{"formula": "tau-manganese aluminum", "case": "ε = +1% along [100], all other strain components zero", "xc": "r2SCAN+rVV10", "density of states within about 0.2 eV of the Fermi energy [states/eV per atom]": 0.516, "average Fermi velocity [10⁵ m/s]": 5.315, "spin polarisation in the vicinity of the Fermi level [%]": -45.44, "largest local magnetic moment (spin contribution) [Bohr magnetons]": 2.877, "strain energy [meV per atom]": 1.209, "uniaxial normal stress (compression negative) [GPa]": 2.795, "experiment": "unstrained MnAl (τ, P4/mmm): ordered moment = 1.94 μB (for Mn)"}
{"formula": "CdAu2Sn", "sg": "#6", "xc": "optB86b-vdW", "density of states within about 0.2 eV of the Fermi energy [states/eV per atom]": 0.333, "average Fermi velocity [10⁵ m/s]": 9.069}
{"formula": "HfTi2S5Se", "sg": "#156", "xc": "r2SCAN+D3(BJ)+SOC", "density of states within about 0.2 eV of the Fermi energy [states/eV per atom]": 0.113}
{"formula": "NbPdGa", "sg": "#107", "xc": "rMGGAC", "density of states within about 0.2 eV of the Fermi energy [states/eV per atom]": 0.384, "average Fermi velocity [10⁵ m/s]": 5.101}
{"formula": "Zr6AgIn", "sg": "#200", "xc": "r2SCAN+SOC", "density of states within about 0.2 eV of the Fermi energy [states/eV per atom]": 0.894}
{"formula": "Y2Ni2GeSi", "sg": "P-6m2", "case": "on the lattice of La2Ni2GeSi", "xc": "r²SCAN", "density of states within about 0.2 eV of the Fermi energy [states/eV per atom]": 0.875}
{"formula": "AuAg", "sg": "#166", "xc": "GGA-PBEsol", "density of states within about 0.2 eV of the Fermi energy [states/eV per atom]": 0.272, "average Fermi velocity [10⁵ m/s]": 13.44, "Drude plasma energy ħω_p averaged over directions [eV]": 8.803, "unscreened plasma energy in the basal plane [eV]": 8.982, "Drude plasma frequency for light polarized along c [eV]": 8.433, "direction-averaged ρλ [10⁻¹⁶ Ω m²]": 8.600, "experiment": "Au0.5Ag0.5 (alloy, Fm-3m): plasma energy = 9.02 eV (film, Drude term of a Drude plus two-critical-point model)"}
{"formula": "Hf2MoAg", "sg": "Fm-3m", "xc": "r²SCAN", "density of states within about 0.2 eV of the Fermi energy [states/eV per atom]": 0.683, "average Fermi velocity [10⁵ m/s]": 4.596, "G_H [GPa]": 57.63, "E_VRH [GPa]": 153.8, "C11 [GPa]": 218.6, "C12 [GPa]": 123.1}
{"formula": "La3AlO", "sg": "Pm-3m", "case": "+2.25% shear strain between [110] and [001]", "xc": "r²SCAN", "density of states within about 0.2 eV of the Fermi energy [states/eV per atom]": 0.564, "Drude plasma energy ħω_p averaged over directions [eV]": 3.852, "direction-averaged ρλ [10⁻¹⁶ Ω m²]": 18.68, "strain energy [meV per atom]": 1.489, "shear stress [GPa]": 0.828}
{"formula": "V5S4", "sg": "I4/m", "xc": "LDA", "density of states within about 0.2 eV of the Fermi energy [states/eV per atom]": 0.641}
{"formula": "HfTe2", "sg": "P63mc", "case": "+1% biaxial strain in the (0001) plane", "xc": "rVV10", "density of states within about 0.2 eV of the Fermi energy [states/eV per atom]": 0.259, "strain energy [meV per atom]": 1.640, "average in-plane stress (tensile positive) [GPa]": 0.793}
{"formula": "La3YO", "sg": "#221", "case": "under an applied pressure of 1 GPa", "xc": "AM05", "density of states within about 0.2 eV of the Fermi energy [states/eV per atom]": 0.825}
{"formula": "BaZnGa2Al", "sg": "#119", "case": "ε = +2% along [001], all other strain components zero", "xc": "r2SCAN+SOC", "density of states within about 0.2 eV of the Fermi energy [states/eV per atom]": 0.316, "strain energy [meV per atom]": 2.475, "uniaxial normal stress (compression negative) [GPa]": 1.697}
{"formula": "NaMgAgF6", "sg": "#149", "xc": "GGA-PBEsol", "remark": "doubtful: a missing or small moment may come from starting with too little spin, or none", "density of states within about 0.2 eV of the Fermi energy [states/eV per atom]": 1.140}
{"formula": "Ti4CN3", "sg": "#47", "xc": "optB88-vdW", "density of states within about 0.2 eV of the Fermi energy [states/eV per atom]": 0.412}
{"formula": "NbW3", "sg": "#123", "xc": "LDA", "density of states within about 0.2 eV of the Fermi energy [states/eV per atom]": 0.410, "average Fermi velocity [10⁵ m/s]": 7.817}
{"formula": "CuAl", "sg": "#123", "xc": "GGA-PBEsol", "density of states within about 0.2 eV of the Fermi energy [states/eV per atom]": 0.274, "average Fermi velocity [10⁵ m/s]": 9.670}
{"formula": "WInO4", "sg": "#65", "case": "under biaxial strain of +3% in the (001) plane, other dimensions fixed", "xc": "r²SCAN", "density of states within about 0.2 eV of the Fermi energy [states/eV per atom]": 0.186, "strain energy [meV per atom]": 29.16, "average in-plane stress (tensile positive) [GPa]": 11.98}
{"formula": "YFe2Ga2C", "sg": "#123", "xc": "HSE", "density of states within about 0.2 eV of the Fermi energy [states/eV per atom]": 0.267, "G_H [GPa]": 120.1, "E_VRH [GPa]": 290.8, "C11 [GPa]": 358.2, "C12 [GPa]": 125.9, "C13 [GPa]": 83.64}
{"formula": "Mg2NiAu", "sg": "#225", "xc": "r²SCAN", "density of states within about 0.2 eV of the Fermi energy [states/eV per atom]": 0.412, "average Fermi velocity [10⁵ m/s]": 8.392, "G_H [GPa]": 30.56, "E_VRH [GPa]": 83.05, "C11 [GPa]": 108.3, "C12 [GPa]": 92.90}
{"formula": "V5Mo", "sg": "#164", "case": "under biaxial strain of +2.4% in the (0001) plane, other dimensions fixed", "xc": "GGA-PBEsol", "density of states within about 0.2 eV of the Fermi energy [states/eV per atom]": 1.464, "strain energy [meV per atom]": 20.31, "average in-plane stress (tensile positive) [GPa]": 9.563}
{"formula": "chromium gallium carbide", "sg": "#160", "xc": "OFR2", "density of states within about 0.2 eV of the Fermi energy [states/eV per atom]": 0.685, "average Fermi velocity [10⁵ m/s]": 2.840}
{"formula": "Ir3Ga2Al", "sg": "P4/mmm", "case": "+0.75% biaxial strain in the (001) plane", "xc": "SCAN", "remark": "doubtful: the average over energy may be far from the value at the Fermi level itself, and can even change the other way", "density of states within about 0.2 eV of the Fermi energy [states/eV per atom]": 0.423}
{"formula": "La2Au3Ag", "sg": "Pmm2", "xc": "EV93", "density of states within about 0.2 eV of the Fermi energy [states/eV per atom]": 0.804}
{"formula": "CaPt3B", "sg": "P-6m2", "xc": "vdW-DF-C09", "density of states within about 0.2 eV of the Fermi energy [states/eV per atom]": 0.143}
{"formula": "Zr2Co2FeNi", "sg": "C2/m", "xc": "HSE", "density of states within about 0.2 eV of the Fermi energy [states/eV per atom]": 0.529, "spin polarisation in the vicinity of the Fermi level [%]": 7.50, "largest local magnetic moment (spin contribution) [Bohr magnetons]": 3.218}
{"formula": "TiNbSb", "sg": "#107", "xc": "AM05", "density of states within about 0.2 eV of the Fermi energy [states/eV per atom]": 0.640, "average Fermi velocity [10⁵ m/s]": 3.618, "Drude plasma energy ħω_p averaged over directions [eV]": 3.808, "unscreened plasma energy in the basal plane [eV]": 3.554, "Drude plasma frequency for light polarized along c [eV]": 4.272, "direction-averaged ρλ [10⁻¹⁶ Ω m²]": 15.10}
{"formula": "Mn3Ni2", "sg": "#123", "xc": "r²SCAN", "density of states within about 0.2 eV of the Fermi energy [states/eV per atom]": 0.492, "spin polarisation in the vicinity of the Fermi level [%]": -36.43, "largest local magnetic moment (spin contribution) [Bohr magnetons]": 3.839}
{"formula": "Rh2CuAl3", "sg": "P4/mmm", "xc": "rMS-RPBEl", "density of states within about 0.2 eV of the Fermi energy [states/eV per atom]": 0.226}
{"formula": "δ′-NbN", "sg": "P63/mmc", "case": "-1.5% uniaxial strain along [1-100]", "xc": "TPSS", "density of states within about 0.2 eV of the Fermi energy [states/eV per atom]": 0.195, "average Fermi velocity [10⁵ m/s]": 4.370}
{"formula": "LuYPd4Al2", "sg": "#187", "xc": "GGA-PBEsol", "density of states within about 0.2 eV of the Fermi energy [states/eV per atom]": 0.573, "G_H [GPa]": 42.10, "E_VRH [GPa]": 113.2, "C11 [GPa]": 187.0, "C12 [GPa]": 106.0, "C13 [GPa]": 84.28}
{"formula": "LaSc2Ga3", "sg": "#123", "case": "under biaxial strain of -0.8% in the (001) plane", "xc": "WC", "density of states within about 0.2 eV of the Fermi energy [states/eV per atom]": 0.518}